DFT results

## silicon carbide (SiC) (space group Cm, monoclinic), at 3 GPa
PET-OMAD-S (machine-learned potential) results
volume: 10.3 Å³ per atom
observed: SiC (R3m) at ambient pressure: volume 10.34 Å³/atom (diffraction)

## AlB3N3As (space group Cm, monoclinic)
PET-OMat-S (machine-learned potential) results
bulk modulus: 144 GPa

## MgZr2Sn (space group I4/mmm, tetragonal)
r²SCAN results
lattice constant a: 4.363 Å
lattice constant c: 9.109 Å
density: 6.235 g/cm³
mean distance to the nearest neighbour: 3.085 Å

## Cs2PdH4 (space group P4_2/mnm, tetragonal), +1.2% uniaxial strain along [001]
GGA-PBEsol results
energy relative to the unstrained cell: 0.143 meV/atom
uniaxial stress, positive in tension: 0.165 GPa

## Au2RuBr6 (space group R-3, rhombohedral), on the lattice of Ag2RuBr6
rVV10 results
net moment: 0.14 μB per atom

## CaTiPt2Ge (space group I-4m2, tetragonal)
GGA-PBEsol results
resistivity times mean free path, ρλ (in the basal plane): 14.60 10⁻¹⁶ Ω m²
resistivity times mean free path, ρλ (along c): 17.03 10⁻¹⁶ Ω m²
Poisson's ratio (Hill average): 0.379
longitudinal speed of sound in a polycrystal: 4.179 km/s
transverse speed of sound in a polycrystal: 1.843 km/s
elastic Debye temperature: 233.6 K

## ZnSiF6 (space group Fm-3m)
r²SCAN results
lowest optical phonon at the zone centre (negative if imaginary): -72.94 cm⁻¹
mean electronic relative permittivity: 1.946
long-wavelength refractive index (mean over directions): 1.395
birefringence (extraordinary less ordinary index): 0.000

## GaAsSSe3 (space group P1, triclinic)
GGA-PBEsol results
remark: doubtful
hole mass (harmonic mean over directions): 0.336 m_e

## Cd3Zn3SeTe5 (space group P3m1, trigonal), at 1.5 GPa
r²SCAN results
computed smallest direct gap: 0.764 eV

## BaMg2AuZn (space group I4mm)
r²SCAN+rVV10 results
density of states within about 0.2 eV of the Fermi level: 0.658 states/eV per atom

## Ir2BiSbP2 (space group P2_1, monoclinic)
BEEF-vdW results
highest zone-centre vibration of the computed cell: 440.2 cm⁻¹

## Cu2Sc2S3Te (space group C2, monoclinic)
PET-OMat-S (machine-learned potential) results
bulk modulus: 69 GPa

## CsPbBiCl6 (space group P312, trigonal)
LDA results
remark: doubtful: it relaxed to a cell whose proportions differ from the given one's by over 8%
volume: 34.5 Å³ per atom

## HgBiP (space group R3m, rhombohedral)
r²SCAN results
remark: doubtful: it relaxed to a cell whose proportions differ from the given one's by over 8%
lowest optical phonon at the zone centre (negative if imaginary): 21.87 cm⁻¹

## ordered Hg0.5Zn0.5S (space group I-42d, tetragonal), at 4.5 GPa
Stillinger-Weber (force field) results
lowest optical phonon at the zone centre (negative if imaginary): 83.82 cm⁻¹

## HfMoGaC (space group P-3m1)
r²SCAN results
resistivity from phonons at 300 K (in the basal plane): 28.68 μΩ cm
resistivity from phonons at 300 K (along c): 114.7 μΩ cm
electron-phonon coupling constant λ: 0.472
electrons' mean free path at 300 K: 6.327 nm

## Cs4AuCuAs2 (space group C2/m, monoclinic)
EV93 results
mean electron mass: 0.44 electron masses

## CaLaZn3In (space group P3m1, trigonal)
HSE results
lowest optical phonon at the zone centre (negative if imaginary): 57.24 cm⁻¹

## SrCaAl2Si2O8F2 (space group C2, monoclinic), -2.25% biaxial strain in the (010) plane, other dimensions held
GGA-PBEsol results
lowest optical phonon at the zone centre (negative if imaginary): 64.00 cm⁻¹
mean electronic relative permittivity: 3.004
long-wavelength refractive index (mean over directions): 1.733

## Ru2PtGa4 (space group I4/mmm)
PET-OMat-S (machine-learned potential) results
shear modulus (Hill average): 57.16 GPa
Young's modulus (Hill average): 152.0 GPa
elastic constant C11: 208.8 GPa
elastic constant C12: 116.4 GPa
elastic constant C13: 119.9 GPa
elastic constant C33: 210.8 GPa

## AlB2N3 (space group Imm2, orthorhombic), +1% biaxial strain in the (010) plane
r²SCAN results
computed smallest direct gap: 4.025 eV

## lanthanum(III) sulfide (La2S3) (space group C2/m, monoclinic)
r²SCAN results
lowest optical phonon at the zone centre (negative if imaginary): 47.84 cm⁻¹
mean lattice thermal conductivity at 300 K: 1.944 W/(m K)
mean lattice thermal conductivity at 300 K with a single isotope of each element: 1.946 W/(m K)
observed: La2S3 (γ, Th3P4-defect structure, I-43d): thermal conductivity 2.3 W/(m K)

## NbNi4Al5 (space group P4/mmm)
MACE-MPA-0 (machine-learned potential) results
energy of formation: -0.60 eV per atom

## AlB2AsPSb (space group Cm, monoclinic)
GGA-PBEsol results
computed band gap: 0.17 eV

## SnGe3SeTe3 (space group R3m)
PET-OMAD-S (machine-learned potential) results
lowest optical phonon at the zone centre (negative if imaginary): 36.86 cm⁻¹

## TaIrGe (space group P-6m2, hexagonal), on the lattice of HfIrGe
r²SCAN results
resistivity from phonons at 300 K (in the basal plane): 43.62 μΩ cm
resistivity from phonons at 300 K (along c): 37.76 μΩ cm
electron-phonon coupling constant λ: 0.253
electrons' mean free path at 300 K: 8.822 nm

## C5As4 (space group R3c, rhombohedral)
r²SCAN results
remark: doubtful: it includes the strain energy of another functional's geometry
energy of formation: 1.33 eV per atom

## MoCu6Al (space group P4/mmm, tetragonal)
PET-OMat-S (machine-learned potential) results
bulk modulus: 144 GPa

## WMo2S5Se (space group P3m1, trigonal)
SevenNet-0 (machine-learned potential) results
remark: doubtful: it includes the strain energy of another functional's geometry
energy of formation: -0.86 eV per atom

## YCuGa5 (space group P4/mmm, tetragonal)
r²SCAN results
density: 6.651 g/cm³
mean distance to the nearest neighbour: 2.654 Å
lattice constant a: 4.314 Å
lattice constant c: 6.721 Å
mean distance from the Cu site to its 8 nearest neighbours: 2.528 Å

## Cs2Te5 (space group C2/m, monoclinic), on the lattice of Rb2Te5
HSE results
computed smallest direct gap: 1.261 eV

## Cs2SeN2 (space group R-3m, rhombohedral)
r²SCAN results
hole mass (harmonic mean over directions): 1.742 m_e